First-principles data

When Ga2InAlP4 (space group P3m1) (P3m1 order with 10% unlike pairs) is calculated with PET-OMat-S (machine-learned potential), the volume is 22.2 Å³ per atom.
When BN (space group F-43m) is calculated with r2SCAN+D3(BJ), the volume is 5.8 Å³ per atom. In the lab, it shows a volume of 5.91 Å³/atom (diffraction).
We ran GGA-PBE on Ga4N2PAs (space group P3m1, No. 156) and found that its volume is 16.7 Å³ per atom.
When Mg3N2O8 (space group P21/c) (+1% uniaxial strain along [001]) is calculated with PET-OMAD-S (machine-learned potential), the volume is 10.6 Å³ per atom.
We ran GFN1-xTB (tight binding) on wurtzite InN (at 4.5 GPa) and found that its volume is 16.5 Å³ per atom. In the lab, InN (P63mc) at ambient pressure shows a volume of 15.39 Å³/atom (diffraction).
When TaNbN2 (space group C2) (+0.5% biaxial strain in the (010) plane) is calculated with GGA-PBE, the volume is 11.6 Å³ per atom.
When CuNiCo (space group I4mm, No. 107) (+2% biaxial strain in the (100) plane) is calculated with EAM (force field), the volume is 11.6 Å³ per atom.
We ran GGA-PBE on GaBNSb (space group R3m, No. 160) and found that its volume is 15.8 Å³ per atom.
We ran GGA-PBE on ordered In0.5Ga0.5Sb (space group P3m1, No. 156) (-1% uniaxial strain along [1-100]) and found that its volume is 33.1 Å³ per atom.
When CsCl-type IrLu is calculated with LAK, the volume is 19.2 Å³ per atom. Experimentally, IrLu (Pm-3m) has a volume of 18.50 Å³/atom (diffraction).
When HfSn3O8 (space group C2/m, No. 12) is calculated with GGA-PBE, the volume is 12.7 Å³ per atom.
When cubic GaN is calculated with GGA-PBE, the volume is 11.8 Å³ per atom. When GaN (P63mc) is measured, the volume is 11.52 Å³/atom (diffraction).
We ran MACE-MPA-0 (machine-learned potential) on Li2MnNbO4 (space group Imma) (-0.75% biaxial strain in the (010) plane) and found that its volume is 10.4 Å³ per atom.
When Al2GaAsSb2 (space group P3m1, No. 156) is calculated with GGA-PBE, the volume is 27.8 Å³ per atom.
When SnCdO2 (space group P4mm, No. 99) (at 3 GPa) is calculated with DFT-LDA, the volume is 15.1 Å³ per atom.
We ran DFT-LDA on VTiP2 (space group Imm2, No. 44) (+0.8% biaxial strain in the (010) plane) and found that its volume is 13.9 Å³ per atom.
When Al2MgCGe (space group P3m1, No. 156) is calculated with PET-OMAD-S (machine-learned potential), the volume is 15.3 Å³ per atom.
When Nb5TaAsP5 (space group Cm, No. 8) (+0.75% biaxial strain in the (010) plane) is calculated with GGA-PBEsol, the volume is 15.9 Å³ per atom.
When alpha-MgCl2 is calculated with PBE+D3, the volume is 22.6 Å³ per atom. When it is measured, the volume is 21.88 Å³/atom (diffraction).
When cubic SnBaO3 is calculated with rigid-ion Morse (force field), the volume is 14.0 Å³ per atom. In the lab, SnBaO3 (Pm-3m) shows a volume of 13.87 Å³/atom (diffraction).
We ran PET-MAD-S 1.6 (machine-learned potential) on Pb7Si (space group P3m1, No. 156) and found that its volume is 38.5 Å³ per atom.
When ordered W0.6Mo0.4Si2 (space group C2/m, No. 12) (+1% uniaxial strain along [001]) is calculated with PET-OMAD-S (machine-learned potential), the volume is 13.4 Å³ per atom.
We ran PET-OMat-S (machine-learned potential) on NiPdSi4 (space group R-3m, No. 166) (remark: doubtful: it relaxed to a cell whose proportions differ from the given one's by over 8%) and found that its volume is 14.8 Å³ per atom.
We ran vdW-DF-C09 on BAlSb2 (space group R3m, No. 160) (+0.5% biaxial strain in the (0001) plane) and found that its volume is 24.2 Å³ per atom.
We ran PBE+D3 on ordered AlP0.5As0.5 (space group P3m1, No. 156) (-3% biaxial strain in the (11-20) plane) and found that its volume is 21.0 Å³ per atom.
When CuSe (space group P4/nmm, No. 129) is calculated with r2SCAN+rVV10, the volume is 18.9 Å³ per atom. In the lab, CuSe (P63/mmc) shows a volume of 19.31 Å³/atom (diffraction).
When Nb6SiC2N3 (space group Amm2) is calculated with GGA-PBE, the volume is 12.2 Å³ per atom.
When WTi (space group Pm-3m, No. 221) (-1.2% uniaxial strain along [111]) is calculated with r²SCAN, the volume is 15.9 Å³ per atom.
We ran rev-vdW-DF2 on CdCl2-type NiCl2 (space group R-3m, No. 166) (at 3 GPa) and found that its volume is 18.0 Å³ per atom. In experiments on NiCl2 (R-3m) at ambient pressure, the volume is 20.31 Å³/atom (diffraction).
When Mo2Ru2CP3 (space group P3m1) is calculated with GGA-PBE, the volume is 13.3 Å³ per atom.
When ordered Hf0.5Zr0.5H2 (space group R-3m, No. 166) is calculated with r²SCAN, the volume is 8.9 Å³ per atom.
We ran GGA-PBE on ZnGeSe2 (space group R-3m, No. 166) and found that its volume is 21.1 Å³ per atom.